Q: What does PBEsol give for ordered Cu3Ga0.5Al0.5F6 (R-3m)?
A: The formation energy is -1.63 eV/atom.

Q: What does PET-OMat-S (machine-learned potential) give for cubic BaTiO3 (Pm-3m)?
A: The volume is 13.1 Å³/atom.
Experimentally, BaTiO3 (Pm-3m) has a volume of 13.14 Å³/atom (298 K, diffraction).

Task: estimate the PBEsol result for Ga6AsSb5 (Cm).
Answer: formation energy -0.14 eV/atom

Q: What does PBE+U give for Al6GdHo (P6_3/mmc)?
A: The volume is 19.5 Å³/atom.

Task: estimate the HSE06@PBE result for O5Ta2 (Cmmm) ((001) biaxial strain, ε = -1%).
Answer: calculated smallest direct gap 4.540 eV
Experimentally, unstrained O5Ta2 (Amm2) has a band gap of 4.0 eV (powder, diffuse reflectance).

Q: What does rigid-ion Morse (force field) give for Mg2Co3O5 (I-4m2)?
A: The bulk modulus is 120 GPa.

Q: What does BLYP give for ordered Zr0.5Ti0.5Ir2 (F-43m) (at 15 GPa)?
A: The density of states within about 0.2 eV of the Fermi level is 1.046 states/eV per atom.

Task: estimate the HSE06@PBE result for ordered Mg0.25Hg0.375Zn0.375S (P3m1).
Answer: calculated smallest direct gap 1.278 eV

Q: What does PBEsol give for AlGaInSb3 (Imm2)?
A: The formation energy is -0.09 eV/atom.

Q: What does PBE0 give for Ge7Si3 (R3m) (at 1 GPa)?
A: The calculated smallest direct gap is 1.718 eV.

Q: What does PBEsol give for Cr3MnS4 (P2/m) (remark: not the ground state; doubtful)?
A: The lattice constant a is 5.527 Å.

Task: estimate the r2SCAN result for NbTiMo2Si8 (Pm).
Answer: density 5.479 g/cm³, mean distance to the nearest neighbour 2.535 Å, lattice constant a 6.752 Å, lattice constant b 3.802 Å, lattice constant c 6.792 Å and β of the conventional cell 104.3 °

Task: estimate the PET-MAD-S 1.6+D3(BJ) (machine-learned potential) result for a 2D sheet of ordered Ga2Se0.5S2.5.
Answer: formation energy -0.63 eV/atom

Task: estimate the PBE+D3 result for GaLaO3 (Imma) (uniaxial strain ∥ [001]: -1.5%).
Answer: calculated smallest direct gap 3.408 eV
In the lab, unstrained GaLaO3 (orthorhombic perovskite, Pnma) shows a band gap of 4.4 eV.

Task: estimate the mBJ result for Al2InO6Sc (R3).
Answer: hole mass (harmonic mean over directions) 2.946 m_e

Q: What does PET-OMat-S (machine-learned potential) give for ordered Mg0.25Cd0.75 (P-6m2)?
A: The volume is 22.3 Å³/atom.
Experiment gives Mg0.25Cd0.75 (P63/mmc) a volume of 21.22 Å³/atom (diffraction).